DFT results

We ran r²SCAN on BaSi6ON8 (Pnnm, #58) (gap: G0W0, wavelength: 589, thickness: 500) and found that its computed Kane energy at the minimum direct band gap is 0.53 eV.

When Ca2AgZn2P3 (P63/mmc, #194) is calculated with HSE06, the computed band gap is 0.3 eV.

We ran r²SCAN on Ta3Co2Si3 (Cmcm, #63) and found that its density is 11.39 g/cc, its E_compound − E_competing phases is 25 meV atom⁻¹, its cohesive energy is 6.54 eV atom⁻¹ and its electronic DOS g(E_F) is 0.58 per eV per atom.

We ran r2SCAN+U+rVV10 on Cs2Co3Cl8 (Cmmm) and found that its ΔE_f is -1.4 eV atom⁻¹.

We ran PBE on KBaPt2P2 (P21, #4) and found that its ΔE_f is -0.9 eV atom⁻¹.

We ran r2SCAN+rVV10 on YbCrSb (P4/nmm, #129) and found that its atomic volume is 23 Å³/atom.

We ran r²SCAN on B3O4Cl (Cmc21, #36) and found that its density is 1.79 g/cc, its E_compound − E_competing phases is 13 meV atom⁻¹ and its cohesive energy is 6.20 eV atom⁻¹.

We ran vdW-DF3-opt2 on Janus PtSeS (P3m1, #156) and found that its density is 8.90 g/cc, its E_compound − E_competing phases is 11 meV atom⁻¹ and its electronic DOS g(E_F) is 0.15 per eV per atom.

When cotunnite-type MnF2 (Pnma, #62) is calculated with a study of an altermagnet's splitting in HSE06 (with r2SCAN+U's k-mesh correction) (remark: from a coarse k-mesh), the HSE06-calculated average altermagnetic (AM) splitting of opposite-spin bands is 0.008 eV.

We ran r²SCAN on ordered K0.5Na0.5PdH3 (Fm-3m, #225) and found that its E_compound − E_competing phases is 42 meV atom⁻¹ and its electronic DOS g(E_F) is 0.13 per eV per atom.

We ran r²SCAN on K3TlO3 (P21/c, #14) and found that its computed band gap is 1.9 eV.

When Rb2P3 (Fmmm, #69) is calculated with r²SCAN, the net spin moment is 0.0 μB/atom.

We ran r2SCAN+rVV10 on BaHgTe2 (R-3m, #166) and found that its ΔE_f is -1.0 eV atom⁻¹.

When MgV2O6 (I4/mmm) is calculated with r²SCAN, the atomic volume is 28 Å³/atom. Experimentally, MgV2O6 (C2/m) has a volume of 11.28 Å³/atom (diffraction).

We ran r²SCAN on NaNi3O6 (C2/m, #12) and found that its site magnetic moment (max.) is 1.98 μB and its magnetisation μ_0M is 0.30 T.

When Cs2Sr9Te9 (I4/mmm, #139) is calculated with r2SCAN+rVV10, the atomic volume is 43 Å³/atom.